First-principles data

crystal; symmetry; case; functional; remark; result; measured
Pd1 Pt1 Si1; P4/nmm, No. 129; -; r2SCAN+rVV10; -; mean atomic volume 14.4 Å³/atom; -
HfNbCN; I41md; -; PET-MAD-S 1.6 (machine-learned potential); -; mean atomic volume 11.6 Å³/atom; -
Al3 B1 P2 Sb2; Cm, No. 8; -; r2SCAN+SOC; -; density of states within about 0.2 eV of the Fermi energy 0.048 states/eV per atom; -
N4 Nb1 Ti2 Zr1; Pmm2, No. 25; -; HSE06; -; density of states within about 0.2 eV of the Fermi energy 0.352 states/eV per atom; -
B1 Ca1 Cu1 N1; P4/nmm, No. 129; -; PBEsol; -; formation enthalpy -0.75 eV atom⁻¹; -
Co1 Cu1 Ge2 Hf2; P3m1, No. 156; -; PBEsol; -; "elastic stiffness coefficient c33 233.9 GPa; elastic stiffness coefficient c44 104.3 GPa; isotropic Poisson ratio (VRH) 0.260; polycrystalline longitudinal sound velocity 4.984 km s⁻¹; shear sound speed (polycrystalline) 2.839 km s⁻¹; Debye temperature derived from elastic moduli 377.8 K"; -
Ca3 Cd2 Sb4; C2/m, No. 12; -; r2SCAN; -; average distance from the Sb site to its first coordination shell 3.079 angstrom; -
Ag2 Rh5; I4/mmm, No. 139; -; PBEsol; -; bulk elastic modulus 217 GPa; -
Au2 Nb1; Immm, No. 71; -; PET-MAD-S 1.6 (machine-learned potential); -; formation enthalpy -0.17 eV atom⁻¹; -
rhombohedral vanadium sesquioxide; -; +2.4% uniaxial strain along [0001]; r2SCAN; -; "lattice parameter along the a axis 4.931 angstrom; unit-cell parameter c 14.35 angstrom; D_calc 4.943 g cm⁻³; mean nearest-neighbour distance 1.974 angstrom; shortest bond length from O to its first coordination sphere 1.974 angstrom; distance from O to its farthest first-shell neighbor 2.070 angstrom"; unstrained V2O3 (corundum, R-3c): a = 4.954 Å (X-ray diffraction), density = 5.0216 g/cm³ (298 K, X-ray diffraction)
diphosphorus trisulfide (P₂S₃); Pnma, No. 62; -; rVV10; -; formation enthalpy -0.13 eV atom⁻¹; P2S3 (phase not stated): formation enthalpy = -19.2 kcal/mol (298 K)
SnO; P213; -; r2SCAN; -; mean atomic volume 18.2 Å³/atom; SnO (P4/nmm): volume = 17.48 Å³/atom (diffraction)
Ir4 Sc1 Y3; P4/mmm, No. 123; -; LDA; doubtful: it includes the strain energy of another functional's geometry; formation enthalpy -0.81 eV atom⁻¹; -
Mg2ScNbO6; C2/m; -; PBEsol; -; mean atomic volume 11.1 Å³/atom; -
Br1 I3 Mg1 Zn1; P1, No. 1; -; LDA; -; conduction-band effective mass 0.40 m₀; -
Mg2 O3 Zn1; I4/mmm, No. 139; +2.4% uniaxial strain along [110], other dimensions held; PET-MAD-S 1.6 (machine-learned potential); -; "ΔE vs. the undeformed cell 4.520 meV atom⁻¹; uniaxial tensile stress (negative in compression) 6.080 GPa"; -